DFT results

At the r2SCAN meta-GGA level, body-centered cubic Mo shows a density of states at the Fermi energy of 0.541 states/eV per atom and an average Fermi velocity of 8.430 10⁵ m/s.

According to SCAN, rhombohedral WTa4C5 in R-3m has a density of electronic states g(E) within roughly 0.2 eV on either side of the Fermi level of 0.326 states/eV per atom.

According to DFT (PBEsol), Na4SeSO8 in F222 (-2.4% uniaxial strain along [100]) has a theoretical bandgap of 3.83 eV.

At the HSE06 hybrid DFT level, tetragonal SnTiBa2O6 in P4/mmm shows a theoretical bandgap of 3.24 eV.

According to DFT (PBEsol), rhombohedral Pb2Pt3TeS in R3m (-0.75% (0001) biaxial strain) has a density of electronic states g(E) within roughly 0.2 eV on either side of the Fermi level of 0.294 states/eV per atom.

In experiments on unstrained NaCrSe2 (R-3m), the ordered moment is 2.3 μB (for Cr, neutron diffraction). According to PW91, NaCrSe2 in R-3m (+3% shear strain between [0001] and [1-100]) has a maximum spin magnetic moment on a single atom of 3.033 μ_B, a strain energy Es of 1.509 meV atom⁻¹ and a shear stress τ of 0.774 GPa.

According to r2SCAN meta-GGA, monoclinic ordered Sc0.5In0.5N in C2/m (+3% (001) biaxial strain) has a theoretical lowest direct bandgap of 1.407 eV.

According to r2SCAN meta-GGA, Sn2GePb in P-4m2 (remark: without LO-TO splitting) has a highest Γ-point phonon frequency of 199 cm^-1.

Experimentally, NbYO4 (C2/c) has an optical gap of 4.4 eV (at an unstated temperature, from Tauc plots of transmittance, on a single crystal). According to HSE06 hybrid DFT, orthorhombic NbYO4 in Cmmm has a theoretical lowest direct bandgap of 3.824 eV.

According to rigid-ion Morse (force field), orthorhombic ordered Ge0.5Si0.5O2 in Cmmm (at the lattice parameters of SnSiO4) has a minimum optical phonon frequency ω_min at the Γ point (imaginary modes negative) of -229.2 cm^-1.

According to rigid-ion Morse (force field), monoclinic SnZnO3 in C2/m has an average volume per atom of 12.7 Å³ per atom.

At the GW (G0W0@PBE) level, rhombohedral InBN2 in R3m shows a theoretical lowest direct bandgap of 1.649 eV.

According to r2SCAN meta-GGA, rhombohedral CoMgO2 in R-3m has a mass density of 5.115 g/cm3, an average nearest-neighbour interatomic distance of 2.097 Å, an a of 2.984 Å, a unit-cell parameter c of 14.55 Å and a mean Co-site bond distance (CN = 6) of 2.128 Å.

As measured, FeCo (Pm-3m) has an ordered moment of 2.9 μB (for Fe). At the DFT (PBEsol) level, B2 FeCo in Pm-3m shows a density of electronic states g(E) within roughly 0.2 eV on either side of the Fermi level of 0.729 states/eV per atom, an electron spin polarization in an energy window around EF of -60.82 % and a maximum spin magnetic moment on a single atom of 2.717 μ_B.

In experiments on Cu2O (Pn-3m), the hole mass is 0.7 m_e (cuprite, single crystal, 1.2 K, magneto-absorption up to 32 T with exciton level fit). At the DFT-LDA level, Cu2O in Pn-3m shows a harmonic mean of the directional hole effective masses of 0.285 m_e.

At the r2SCAN meta-GGA level, monoclinic In3Sc2Y3N8 in Cm shows an a of 21.98 Å, a cell length b of 3.349 Å, a unit-cell parameter c of 5.737 Å, a mass density of 6.427 g/cm3, an average nearest-neighbour interatomic distance of 2.321 Å and a conventional unit cell angle β of 95.66 deg.